We ran HSE06 on tetragonal Ba3Fe2S6 [I4/mmm] (remark: not the ground state) and found that its volume is 25.8 Å³ per atom. We ran revTPSS on Al3NAs2 [P3m1] and found that its volume is 18.4 Å³ per atom. When AgZn2GaO4 [I-42m] is calculated with SevenNet-0 (machine-learned potential), the volume is 13.2 Å³ per atom. We ran rev-vdW-DF2 on trigonal SnZr3STe7 [P3m1] and found that its volume is 30.8 Å³ per atom. When orthorhombic HgZn2TeSe2 [Imm2] is calculated with r2SCAN, the volume is 26.7 Å³ per atom. We ran optB88-vdW on CuRh3Al4 [Pmmm] and found that its volume is 13.7 Å³ per atom. When tetragonal K2TaSBr5 [I4mm] is calculated with r²SCAN+rVV10, the volume is 30.1 Å³ per atom. When orthorhombic Bi2Se5 [Fdd2] is calculated with PET-OMat-S+D3(BJ) (machine-learned potential), the volume is 33.2 Å³ per atom. When orthorhombic Ta2O5 (tantalum(V) oxide) [Cmmm] (at 6 GPa) is calculated with PET-OMAD-S (machine-learned potential), the volume is 13.4 Å³ per atom. In the lab, Ta2O5 (Pmmm) at ambient pressure shows a volume of 12.73 Å³/atom (diffraction). We ran PBEsol on orthorhombic HfGeO4 (hafnium germanate) [Pmmm] and found that its volume is 11.0 Å³ per atom. Experiment gives HfGeO4 (I41/a) a volume of 10.34 Å³/atom (diffraction). When monoclinic Sb2SSeTe [P21/m] is calculated with HSE06+D3(BJ), the volume is 26.8 Å³ per atom. When orthorhombic ordered Mg0.75Cd0.25O [Cmmm] is calculated with PBEsol, the volume is 10.4 Å³ per atom. We ran LDA on Bi2O2S [Pnnm] (+1% uniaxial strain along [001]) (remark: doubtful) and found that its volume is 17.3 Å³ per atom. When trigonal B2NP [P3m1] (+2% biaxial strain in the (10-10) plane) is calculated with HSE06, the volume is 9.0 Å³ per atom. When hexagonal ZrO [P-62m] is calculated with r2SCAN, the volume is 12.9 Å³ per atom. Experimentally, ZrO (Fm-3m) has a volume of 12.33 Å³/atom (diffraction). When ScIn3GaN5 [R3m] (-2.25% biaxial strain in the (0001) plane) is calculated with PBEsol, the volume is 14.0 Å³ per atom. When cubic La6Al2CO [Fm-3m] is calculated with PBEsol, the volume is 25.8 Å³ per atom. When tetragonal Cd3Se2Te [I-4m2] is calculated with vdW-DF-C09, the volume is 30.5 Å³ per atom. When LaScO2 [R-3m] (at 12 GPa) is calculated with HSE06, the volume is 17.7 Å³ per atom. When WNi2Ag [P4/mmm] is calculated with r2SCAN, the volume is 13.4 Å³ per atom. When trigonal YZr2N3 [P-3m1] is calculated with PET-OMat-S (machine-learned potential), the volume is 12.8 Å³ per atom. When tetragonal TaNb3W2Mo2 [I4mm] is calculated with PBEsol, the volume is 16.4 Å³ per atom. We ran Hartree-Fock on rhombohedral K3InCl6 [R-3] and found that its volume is 34.1 Å³ per atom. In experiments on K3InCl6 (P21/c), the volume is 27.65 Å³/atom (295 K, diffraction). We ran HSE06 on cubic AuCaBi [F-43m] and found that its volume is 27.5 Å³ per atom. Experimentally, it has a volume of 26.80 Å³/atom (diffraction). When quaternary Heusler CrFeCoGa [F-43m] is calculated with r2SCAN (remark: doubtful: the cells may be in different spin or electronic states, so their differences needn't come from the stated change), the volume is 11.7 Å³ per atom. When cubic Mg2Sc6O [Fm-3m] is calculated with HSEsol, the volume is 20.4 Å³ per atom. We ran PET-OMAD-S (machine-learned potential) on trigonal Ta2Nb2VN5 [P3m1] and found that its volume is 10.2 Å³ per atom. When CsRbLa2O4 [P-6m2] (-1.5% biaxial strain in the (0001) plane) is calculated with r2SCAN, the volume is 20.0 Å³ per atom. We ran HSE06 on cubic Cs2CaCdBr6 [Fm-3m] and found that its volume is 36.2 Å³ per atom. We ran optPBE-vdW on Pb2HgSnSe4 [P2/m] and found that its volume is 28.5 Å³ per atom. When Zr3S2Se4 [R3] (-2% uniaxial strain along [0001]) is calculated with PET-OMat-S+D3(BJ) (machine-learned potential), the volume is 23.2 Å³ per atom. When orthorhombic Ag2In [Cmcm] (-1.5% biaxial strain in the (001) plane) is calculated with PBEsol, the volume is 18.1 Å³ per atom.